Computed values

According to DFT (r2SCAN), the P$_{\mathrm{Te}}$ defect (4-fold site) in AgPt$_{4}$Te$_{8}$ (I-4m2) (1 in every 16 substituted) has a lattice constant a of 7.962 Å, a c-axis length of 11.26 Å, a ⟨d$_{NN}$⟩ (dopant site, 4-fold coordination) of 2.460 Å and a ΔV/V (per-atom volumes) of -2.656 %.
According to DFT (r2SCAN), the Si$_{\mathrm{Ga}}$ defect (site 1 of 4) in Al$_{3}$Ga$_{4}$As$_{6}$Sb (R3m) (1 in every 12 substituted) has a lattice constant a of 4.066 Å, a c-axis length of 69.41 Å, a ⟨d$_{NN}$⟩ (dopant site, 4-fold coordination) of 2.408 Å and a ΔV/V (per-atom volumes) of 0.059 %.
At the DFT (r2SCAN) level, a Br substitutional on I (Br_{I}) in Cl2 Fr1 I1 (#166) (sublattice concentration 1/8) shows a lattice constant a of 6.440 Å, a c-axis length of 12.46 Å, a ⟨d$_{NN}$⟩ (dopant site, 2-fold coordination) of 2.418 Å and a ΔV/V (per-atom volumes) of -0.794 %.
At the DFT (r2SCAN) level, the F$_{\mathrm{O}}$ defect in OsTiSr$_{2}$O$_{6}$ (Fm-3m) (1 in every 18 substituted) shows a lattice constant a of 7.864 Å, a ⟨d$_{NN}$⟩ (dopant site, 2-fold coordination) of 2.124 Å and a ΔV/V (per-atom volumes) of 0.814 %.
According to DFT-PBEsol, Sc substituting for V (site 1 of 3) in V5S8 (C2/m) (1 in 10) has a lattice constant a of 11.13 Å, a b-axis length of 6.523 Å, a c-axis length of 7.893 Å, a ⟨d$_{NN}$⟩ (dopant site, 6-fold coordination) of 2.499 Å and a ΔV/V (per-atom volumes) of 4.379 %.
According to DFT (r2SCAN), a Na-on-Sc substitution (site 3 of 3) in monoclinic scandia (1 in 12) has a lattice constant a of 13.40 Å, a b-axis length of 3.228 Å, a c-axis length of 8.003 Å, a ⟨d$_{NN}$⟩ (dopant site, 6-fold coordination) of 2.295 Å and a ΔV/V (per-atom volumes) of 1.329 %.
According to HSE06+D3, SbGaSe2Te (Pm) has a lattice constant a of 7.057 Å, a b-axis length of 3.924 Å, a c-axis length of 10.59 Å, a density of 5.613 g cm⁻³, a mean nearest-neighbour (NN) spacing of 2.602 Å and a conventional-cell β of 105.8 °.
At the DFT (r2SCAN) level, SnAuAg (F-43m) shows a lattice constant a of 6.448 Å.
At the DFT (r2SCAN) level, NbZr$_{4}$HfN$_{6}$ (P3m1) shows a lattice constant a of 3.214 Å and a c-axis length of 15.75 Å.
At the DFT-PBEsol level, a (111) film of VPd3 (about 11 Å thick) shows a lattice constant a of 5.428 Å, a mean nearest-neighbour (NN) spacing of 2.612 Å and a vertical distance between the top and bottom atoms of 8.857 Å.
At the DFT (r2SCAN) level, the N$_{\mathrm{O}}$ defect in OsRuSrO$_{6}$ (P312) (2.78% N-doped) (remark: doubtful) shows a lattice constant a of 5.257 Å, a c-axis length of 5.224 Å, a ⟨d$_{NN}$⟩ (dopant site, 2-fold coordination) of 1.834 Å and a ΔV/V (per-atom volumes) of 0.017 %.
According to DFT (r2SCAN), the Ca$_{\mathrm{Mg}}$ defect (next to 3 Ag, 4 Au, 6 Mg and 1 Rh) in AgAu$_{2}$RhMg$_{4}$ (R-3m) (1 in every 16 substituted) has a lattice constant a of 4.577 Å, a c-axis length of 22.67 Å, a ⟨d$_{NN}$⟩ (dopant site, 14-fold coordination) of 3.093 Å and a ΔV/V (per-atom volumes) of 2.350 %.
According to hybrid DFT (HSE06), the Br$_{\mathrm{O}}$ defect in geikielite (magnesium titanium trioxide) (1 in every 24 substituted) has a lattice constant a of 5.111 Å, a c-axis length of 14.17 Å, a ⟨d$_{NN}$⟩ (dopant site, 4-fold coordination) of 2.427 Å and a ΔV/V (per-atom volumes) of 4.738 %.
At the DFT (r2SCAN) level, the Si$_{\mathrm{Ga}}$ defect in GaPd$_{2}$LaMg (I-4m2) (1 in every 5 substituted) shows a lattice constant a of 4.174 Å, a c-axis length of 11.67 Å, a ⟨d$_{NN}$⟩ (dopant site, 8-fold coordination) of 2.727 Å and a ΔV/V (per-atom volumes) of -0.521 %.
According to DFT (r2SCAN), the Zr$_{\mathrm{Ba}}$ defect (7-fold site) in GaZn$_{3}$Ba$_{3}$ (P-1) (1 in every 12 substituted) has a lattice constant a of 5.059 Å, a b-axis length of 6.040 Å, a c-axis length of 15.00 Å, a ⟨d$_{NN}$⟩ (dopant site, 7-fold coordination) of 3.194 Å and a ΔV/V (per-atom volumes) of -3.885 %.
According to DFT (r2SCAN), pyroxene-type GaBiO$_{3}$ has a lattice constant a of 5.432 Å, a b-axis length of 5.141 Å and a c-axis length of 9.969 Å. When it is measured, a = 5.416, b = 5.133, c = 9.937 Å (time-of-flight neutron powder diffraction, on the paper's own axes).
At the DFT (r2SCAN) level, the S$_{\mathrm{As}}$ defect in ZnKAs (P-6m2) (1 in every 12 substituted) shows a lattice constant a of 4.192 Å, a c-axis length of 5.179 Å, a ⟨d$_{NN}$⟩ (dopant site, 3-fold coordination) of 2.433 Å and a ΔV/V (per-atom volumes) of -0.434 %.
At the DFT (r2SCAN) level, the Ga$_{\mathrm{Sb}}$ defect (6-fold site) in Sb$_{4}$Te$_{3}$ (R-3m) (1 in every 16 substituted) shows a lattice constant a of 4.286 Å, a c-axis length of 42.61 Å, a ⟨d$_{NN}$⟩ (dopant site, 6-fold coordination) of 3.008 Å and a ΔV/V (per-atom volumes) of -2.667 %.
At the DFT-PBEsol level, the Zn$_{\mathrm{Au}}$ defect in Au$_{2}$CoSc$_{3}$ (P4/mmm) (5.56% Zn-doped) shows a lattice constant a of 3.196 Å, a c-axis length of 10.23 Å, a ⟨d$_{NN}$⟩ (dopant site, 14-fold coordination) of 3.040 Å and a ΔV/V (per-atom volumes) of -0.373 %.
At the DFT-PBEsol level, a (010) film of CaInBr3 (about 14 Å thick) shows a lattice constant a of 4.202 Å, a b-axis length of 10.71 Å, a mean nearest-neighbour (NN) spacing of 2.898 Å and a vertical distance between the top and bottom atoms of 12.71 Å.
At the DFT (r2SCAN) level, Sb substituting for Te in CuInTe2 (I-42d) (1 in 16) (remark: doubtful: the k-mesh, or the interpolation on it, may be too coarse) shows a lattice constant a of 6.253 Å and a c-axis length of 12.40 Å.
According to DFT-PBEsol, Fe$_{5}$Cr$_{2}$ (I4/mmm) has a lattice constant a of 2.817 Å, a c-axis length of 19.29 Å, a density of 8.316 g cm⁻³, a mean nearest-neighbour (NN) spacing of 2.419 Å and an average distance between Cr and its 8 nearest neighbours of 2.415 Å.
At the DFT-PBEsol level, LiAg2BiCl6 (R3) shows a lattice constant a of 6.738 Å and a c-axis length of 17.97 Å.
According to hybrid DFT (HSE06), CaMg$_{2}$PBi (P3m1) has a lattice constant a of 4.489 Å, a c-axis length of 7.339 Å, a density of 4.261 g cm⁻³, a mean nearest-neighbour (NN) spacing of 2.765 Å and a shortest interatomic distance of 2.606 Å.